SevenNet-0 (machine-learned potential) run on InAuS (space group Cmme) finished: atomic volume = 30 Å3/atom
PET-OMat-S (machine-learned potential) run on Ti2Si3C5 (space group R3m) finished: atomic volume = 12 Å3/atom
DFT (r2SCAN) run on LuAl3O6 (space group R3) finished: atomic volume = 10 Å3/atom
MACE-MPA-0 (machine-learned potential) run on Ti7IrSi8 (space group Pm), +0.5% (001) biaxial strain finished: atomic volume = 15 Å3/atom
PBE+D3(BJ) run on MoAsF (space group R3m) finished: atomic volume = 16 Å3/atom
PET-OMAD-S (machine-learned potential) run on In3AlN4 (space group Pm) finished: atomic volume = 14 Å3/atom
DFT (r2SCAN) run on Ta4VCN4 (space group Cm), -1.5% uniaxial strain along [001] finished: atomic volume = 10 Å3/atom
DFT (r2SCAN) run on Si7Ge3Sn4 (space group R3m), under an applied pressure of 1.5 GPa finished: atomic volume = 24 Å3/atom
PBEsol+D3(BJ) run on Mg2Cd2S3Se (space group Cmmm), +1% (010) biaxial strain finished: atomic volume = 19 Å3/atom
DFT (PBEsol) run on Ba2CoWO6 (space group Fm-3m) finished: atomic volume = 13 Å3/atom; vs experiment: volume 13.33 Å³/atom (diffraction)
PET-OMat-S+D3(BJ) (machine-learned potential) run on Cs2TiF6 (cesium hexafluorotitanate) (space group P-3m1), uniaxially strained by -2.4% along [1-100] finished: atomic volume = 19 Å3/atom; vs experiment: unstrained Cs2TiF6 (P-3m1): volume 18.59 Å³/atom (295 K, diffraction)
DFT-LDA run on Al4C2Sn (space group R3m), under an applied pressure of 8 GPa finished: atomic volume = 14 Å3/atom
DFT-LDA run on Ru (space group Fm-3m) finished: atomic volume = 13 Å3/atom; vs experiment: Ru (P63/mmc): volume 13.57 Å³/atom (diffraction)
rev-vdW-DF2 run on BP (boron phosphide) (space group Fmm2) finished: atomic volume = 16 Å3/atom; vs experiment: BP (F-43m): volume 11.68 Å³/atom (diffraction)
revTPSS run on Mg4SnSiO8 (space group P3m1) finished: atomic volume = 11 Å3/atom
PBE+U run on Na4Ni2O5 (space group Fddd) finished: atomic volume = 12 Å3/atom
DFT (PBEsol) run on wurtzite aluminum antimonide, -1% (11-20) biaxial strain finished: atomic volume = 29 Å3/atom; vs experiment: unstrained AlSb (F-43m): volume 28.86 Å³/atom (diffraction)
rigid-ion Morse (force field) run on t-zirconia, uniaxially strained by -2% along [110] (remark: doubtful) finished: atomic volume = 11 Å3/atom; vs experiment: unstrained ZrO2 (P42/nmc): volume 11.13 Å³/atom (diffraction)
PET-OMAD-S (machine-learned potential) run on B2PN (space group P-4m2) finished: atomic volume = 9 Å3/atom
DFT (PBE) run on GeSiO4 (space group Cmmm), under an applied pressure of 8 GPa finished: atomic volume = 9 Å3/atom
DFT (PBEsol) run on AsSbSeTe2 (space group Imm2) finished: atomic volume = 27 Å3/atom
DFT (PBEsol) run on Ti2MoN3 (space group I4/mmm), under an applied pressure of 4 GPa finished: atomic volume = 9 Å3/atom
MACE-MPA-0+D3(BJ) (machine-learned potential) run on La2TaNbO8 (space group P2), uniaxially strained by -0.5% along [001] finished: atomic volume = 14 Å3/atom
DFT (PBE) run on Ge2N2O (space group Cmc21) finished: atomic volume = 14 Å3/atom; vs experiment: volume 13.68 Å³/atom (diffraction)